Calculations on green phase BaSm₂CuO₅ with PBE (remark: of the electrons alone, at long wavelengths) yield a refraction index of 2.57 and a birefringence δ of 0.517.

With HSE06, we obtain for B1 RbBr (remark: of the electrons alone, at long wavelengths) a refraction index of 1.54 and a birefringence δ of 0.000. Measurements on it find a refractive index of 1.5528 (NaCl structure, at 589 nm, 298 K).

With HSE06, we obtain for β-CdP₂ (remark: of the electrons alone, at long wavelengths) a refraction index of 2.86 and a birefringence δ of 0.0953. As measured, CdP2 (P43212) has a refractive index of 3.281 (single crystal, at 632.8 nm, along c, 293 K).

With PBEsol, we obtain for KTaO3 in Pm-3m (remark: of the electrons alone, at long wavelengths) a refraction index of 2.34 and a birefringence δ of 0.000. As measured, it has a refractive index of 2.24 (cubic, single crystal, at 623 nm).

With r2SCAN+rVV10, we obtain for 2H-SnS₂ (remark: of the electrons alone, at long wavelengths) a refraction index of 2.60 and a birefringence δ of 0.452. As measured, it has a refractive index of 2.16 (at 589 nm, least principal value) and a size of the birefringence of 0.69 (CdI2 type, single crystal, at 690 nm).

Calculations on BaDy2CuO5 in Pnma with HSE06 (remark: of the electrons alone, at long wavelengths) yield a refraction index of 2.05 and a birefringence δ of 0.0570.

Calculations on rock-salt BaSe in Fm-3m (after r2SCAN+rVV10 structural relaxation) with r2SCAN (remark: of the electrons alone, at long wavelengths) yield a refraction index of 2.19 and a birefringence δ of 0.000. Measurements on it find a refractive index of 2.268 (B1, at 589 nm).

Calculations on ceria (CeO₂) in Fm-3m with r2SCANh (remark: of the electrons alone, at long wavelengths) yield a refraction index of 2.48 and a birefringence δ of 0.000. In experiments on CeO2 (Fm-3m), the refractive index is 2.2 (cubic, at 5000 nm).

With r2SCAN0, we obtain for celestite (SrSO₄) (remark: of the electrons alone, at long wavelengths) a refraction index of 1.60 and a birefringence δ of 0.00966. Measurements on it find a refractive index of 1.622 (celestine) and a size of the birefringence of 0.009 (celestine, at 589 nm, gamma minus alpha).

With HSEsol, we obtain for rutile TiO₂ (remark: of the electrons alone, at long wavelengths) a refraction index of 2.46 and a birefringence δ of 0.204. When TiO2 (P42/mnm) is measured, the refractive index is 2.9 (rutile, larger of the two principal indices) and the size of the birefringence is 0.287 (rutile, at 589 nm).

Calculations on chalcostibite CuSbS₂ in Pnma (r2SCAN-D4 optimized structure) with r2SCAN (remark: of the electrons alone, at long wavelengths) yield a refraction index of 3.50 and a birefringence δ of 0.179.

Calculations on zinc-blende AlP in F-43m with PBEsol (remark: of the electrons alone, at long wavelengths) yield a refraction index of 2.88 and a birefringence δ of 0.000. Experimentally, it has a refractive index of 3 (zincblende, 298 K).

Calculations on zinc-blende CuI with r2SCAN0 (remark: of the electrons alone, at long wavelengths) yield a refraction index of 2.17 and a birefringence δ of 0.000. Experimentally, it has a refractive index of 2.245 (at 1064 nm).

Calculations on bismuthinite (Bi₂S₃) in Pnma with PBE0 (remark: of the electrons alone, at long wavelengths) yield a refraction index of 3.12 and a birefringence δ of 0.674.

Calculations on GdAlO₃ perovskite with revPBE (remark: of the electrons alone, at long wavelengths) yield a refraction index of 2.12 and a birefringence δ of 0.0322.

Calculations on CsCl-type TlBr (after r2SCAN+rVV10 structural relaxation) with r2SCAN with spin-orbit coupling, by independent particles and with the shift to HSE06's gap, at 589 nm yield a refraction index of 2.69 and a birefringence δ of 0.000. In the lab, TlBr (Pm-3m) shows a refractive index of 2.418 (at 589 nm).

With r2SCAN0, we obtain for thenardite (Na₂SO₄) in Fddd (remark: of the electrons alone, at long wavelengths) a refraction index of 1.45 and a birefringence δ of 0.0142. Experiment gives it a refractive index of 1.485 (at 589 nm) and a size of the birefringence of 0.013 (thenardite).

Calculations on Ba2ZnSi2O7 in C2/c with r2SCANh (remark: of the electrons alone, at long wavelengths) yield a refraction index of 1.70 and a birefringence δ of 0.0226.

With HSE06, we obtain for Ni3(BO3)2 in Pnnm (on the r2SCAN+D4 structure) (remark: on the structure from r²SCAN+D4, of the electrons alone, at long wavelengths) a refraction index of 1.90 and a birefringence δ of 0.0608.

Calculations on cristobalite-type BPO₄ with revPBE+D3 (remark: of the electrons alone, at long wavelengths) yield a refraction index of 1.63 and a birefringence δ of 0.0123. Experiment gives it a refractive index of 1.597 (high-cristobalite type, at 589 nm, mean index) and a size of the birefringence of 0.0056 (at 589 nm).

With HSEsol, we obtain for triclinic TlSbS₂ (remark: of the electrons alone, at long wavelengths) a refraction index of 3.00 and a birefringence δ of 0.571.

With LDA, we obtain for alpha-Li₃BO₃ (remark: of the electrons alone, at long wavelengths) a refraction index of 1.65 and a birefringence δ of 0.0754.

Calculations on B1 SrSe (after r2SCAN+rVV10 structural relaxation) with r2SCAN+rVV10 with independent particles and r2SCAN+rVV10's gap, at 589 nm yield a refraction index of 2.38 and a birefringence δ of 0.000. Measurements on SrSe (Fm-3m) find a refractive index of 2.22 (at 589 nm).

Calculations on columbite-(Mn) (MnNb₂O₆) with revPBE (remark: of the electrons alone, at long wavelengths) yield a refraction index of 2.52 and a birefringence δ of 0.148.

Calculations on montebrasite (LiAl(PO₄)(OH)) with PBEsol (remark: of the electrons alone, at long wavelengths) yield a refraction index of 1.67 and a birefringence δ of 0.0342. Experimentally, it has a refractive index of 1.636 (montebrasite, at 589 nm, greatest principal value).

With RPBE, we obtain for scheelite-type NaIO₄ (remark: of the electrons alone, at long wavelengths) a refraction index of 1.66 and a birefringence δ of 0.0412. Experiment gives NaIO4 (I41/a) a refractive index of 1.705 (H0_4, tetragonal, at 589 nm, in the basal plane).

With r2SCAN, we obtain for monoclinic Li₂CO₃ (r2SCAN-D4 optimized structure) (remark: of the electrons alone, at long wavelengths) a refraction index of 1.53 and a birefringence δ of 0.141. In experiments on it, the refractive index is 1.43 (monoclinic, at 589 nm, lower of two listed values).

Calculations on Ba5Nb4O15 in P-3m1 with HSE06+D3 (remark: of the electrons alone, at long wavelengths) yield a refraction index of 2.10 and a birefringence δ of 0.117.

With PBE, we obtain for InI in Cmcm (remark: of the electrons alone, at long wavelengths) a refraction index of 2.89 and a birefringence δ of 0.150.

With HSEsol, we obtain for Mn4Nb2O9 in P-3c1 (remark: of the electrons alone, at long wavelengths) a refraction index of 2.17 and a birefringence δ of 0.0800.

With r2SCAN+rVV10 with independent particles and r2SCAN+rVV10's gap, we obtain for tellurobismuthite (Bi₂Te₃) (after r2SCAN+rVV10 structural relaxation) (remark: at long wavelengths) a refraction index of 5.14 and a birefringence δ of 0.260. In experiments on Bi2Te3 (R-3m), the refractive index is 9.2 (single crystal, at 11000 nm, 118 K, infrared).

Calculations on rock-salt BaO (structure from r2SCAN relaxation) with PBEsol (remark: on the structure from r²SCAN, of the electrons alone, at long wavelengths) yield a refraction index of 2.06 and a birefringence δ of 0.000. In experiments on it, the refractive index is 1.883 (long-wavelength limit, n infinity).